Computed values

As measured, CdCs2I4 (P21/m) has a volume of 48.66 Å³/atom (295 K, diffraction). With PBE, we obtain for CdCs2I4 (P21/m) a volume per atom of 54.2 Å3/atom.

Calculations on InRh2Eu (Cmcm) with PBE yield a formation energy per atom of -0.38 eV/atom.

Calculations on ZrLiRbF6 (Cmcm) with r²SCAN yield a volume per atom of 15.5 Å3/atom.

With r²SCAN, we obtain for Mn2KF6 (Fm-3m) a formation energy per atom of -2.97 eV/atom.

With r²SCAN+D4, we obtain for HgO (P4122) a total magnetic moment per atom of 0.00 μB per atom.

Calculations on KScSe2 (R-3m) with r²SCAN+rVV10 yield a volume per atom of 25.7 Å3/atom.

Calculations on Y2CoMnO6 (P21/c) with PBE yield a highest magnetic moment on any atom of 2.47 μB, a magnetic polarization J of 0.00 T and a ferromagnetic stabilization energy relative to the lowest competing magnetic order of -15 meV per magnetic atom.

Calculations on Be2Cr (P63/mmc) with r²SCAN yield an elastic shear modulus of 167.9 GPa and an E-modulus of 346 GPa.

Calculations on VMgSi2O6 (C2/c) with r²SCAN+U yield a total magnetic moment per atom of 0.00 μB per atom.

With r²SCAN, we obtain for EuTaO3 (Pm-3m) a formation energy per atom of -3.08 eV/atom.

With r²SCAN+rVV10, we obtain for MnCuLa2O6 (P-1) a formation energy per atom of -2.77 eV/atom.

Calculations on ThCl2F2 (C2/m) with r²SCAN+rVV10 yield a total magnetic moment per atom of 0.00 μB per atom.

Calculations on LaLiSi (P63/mmc) with r²SCAN yield a total magnetic moment per atom of 0.00 μB per atom.

With PBE, we obtain for Gd2RbF7 (Cmcm) a volume per atom of 16.1 Å3/atom.

With r²SCAN+D4, we obtain for C5H10PN (P1) a calculated density of 1.07 g/cm^3 and a formation energy with respect to competing phases of 162 meV per atom.

Calculations on HgPtCs2 (Fm-3m) with r²SCAN+rVV10 yield a calculated density of 7.78 g/cm^3 and an E_coh of 2.15 eV/atom.

With PBE, we obtain for EuMgPd (Pnma) a K_0 of 50 GPa.

Calculations on Ti2Mg3O7 (P-1) with r²SCAN yield a total magnetic moment per atom of 0.00 μB per atom.

Calculations on layered antiperovskite Li7O2Br3 (I4/mmm) with r²SCAN yield a formation energy per atom of -1.84 eV/atom.

With r²SCAN, we obtain for Fe2Sr5O9 (I4/mmm) a formation energy per atom of -2.56 eV/atom.

With r²SCAN, we obtain for Sr4LiB3N6 (Im-3m) a total magnetic moment per atom of 0.00 μB per atom.

Calculations on K2Ti2O5 (C2/m) with HSE06 yield a theoretical energy gap of 5.19 eV.

Calculations on BeCa2P2 (Pnma) with HSE06 yield a theoretical lowest direct bandgap of 0.93 eV.

With HSE06, we obtain for MgBa3Si2O8 (P-3m1) a formation energy per atom of -3.05 eV/atom.

Calculations on SrBaI4 (Pmc21) with HSEsol yield a formation energy per atom of -1.96 eV/atom.

Calculations on Ta2BaO6 (C2/m) with PBE yield a volume per atom of 16.1 Å3/atom.

With PBE, we obtain for Cs3AgTe2 (Cmcm) a total magnetic moment per atom of 0.00 μB per atom.

Calculations on Mn2ScP2 (I4/mmm) with PBE yield a formation energy per atom of -0.89 eV/atom.

With r²SCAN+rVV10, we obtain for GdNaRb2Cl6 (P21/c) a formation energy per atom of -2.47 eV/atom.

With r²SCAN, we obtain for CsCo2O4B (P-62c) a formation energy per atom of -1.70 eV/atom.

Calculations on V2FeSe4 (C2/m) with r²SCAN+rVV10 yield a calculated density of 5.92 g/cm^3, a formation energy with respect to competing phases of 16 meV per atom, an E_coh of 4.47 eV/atom and a DOS at E_F of 0.19 per eV per atom.

Calculations on Co6MgP4 (P-6m2) with r²SCAN yield a formation energy per atom of -0.54 eV/atom.